[rigid-ion Morse (force field)] rutile stannic oxide (#136), P = 4.5 GPa: cell volume per atom = 11.7 A^3/atom [expt.: SnO2 (P42/mnm) at ambient pressure: volume 11.92 Å³/atom (diffraction)]
[r²SCAN+D3(BJ)] Ag2AuSn (P3m1), +1.5% biaxial strain in the (0001) plane, other dimensions held: ⟨vF⟩ = 11.01 10⁵ m/s
[DFT-PBEsol] Ba1 O6 Pb1 Ru2 (#125): D(E) averaged from about 0.4 eV below to about 0.4 eV above EF = 0.626 states/eV per atom, spin polarization P close to the Fermi level = -9.18 %, largest atomic spin magnetic moment = 0.962 μB, relative energy E_rel (reference: I-42m ordering) = 4.814 meV per atom
[PBE+D3(BJ)] WSSe (Cm), +3% uniaxial strain along [010], other dimensions held: ⟨dNN⟩ = 2.450 Å, d_min(S–first shell) = 2.400 Å, maximum first-shell bond length around sulfur = 2.432 Å